First-principles data

At the rev-vdW-DF2 level, O1-NiO2 in P-3m1 shows an atomic volume of 9.8 Å^3/atom.

According to r²SCAN+D4, cubic AgTe$_3$ in Im$\bar{3}$m has an atomic volume of 28.1 Å^3/atom. In experiments on AgTe3 (R3m), the volume is 28.44 Å³/atom (diffraction).

At the DFT (PBE) level, Hf3P2S3 in P-62m shows an atomic volume of 19.5 Å^3/atom.

At the MACE-MPA-0 (machine-learned potential) level, orthorhombic CoCuO$_4$ in Cmmm shows an atomic volume of 9.5 Å^3/atom.

According to PET-OMat-S (machine-learned potential), Mn in Fm-3m has an atomic volume of 11.2 Å^3/atom. In the lab, Mn (I-43m) shows a volume of 12.21 Å³/atom (298 K, diffraction).

According to DFT-LDA, L12-ordered CuPt$_3$ has an atomic volume of 13.8 Å^3/atom.

At the DFT (PBEsol) level, rhombohedral AgAl$_4$ in R$\bar{3}$m shows an atomic volume of 16.2 Å^3/atom.

At the PET-OMAD-S (machine-learned potential) level, Sc2GaN3 in I4/mmm shows an atomic volume of 10.7 Å^3/atom.

At the SevenNet-0 (machine-learned potential) level, monoclinic ordered NbPSe$_{0.5}$S$_{0.5}$ in C2 shows an atomic volume of 17.6 Å^3/atom.

At the DFT (PBEsol) level, trigonal TiSnSi$_2$O$_8$ in P3m1 shows an atomic volume of 21.4 Å^3/atom.

According to SevenNet-0+D3(BJ) (machine-learned potential), orthorhombic niobium pentoxide in Pbam (remark: doubtful: it relaxed to a cell whose proportions differ from the given one's by over 8%) has an atomic volume of 16.9 Å^3/atom. In experiments on Nb2O5 (C2/c), the volume is 11.91 Å³/atom (diffraction).

According to DFT (PBE), HfSiO4 in P21/c has an atomic volume of 10.3 Å^3/atom. In the lab, HfSiO4 (I41/amd) shows a volume of 10.73 Å³/atom (diffraction).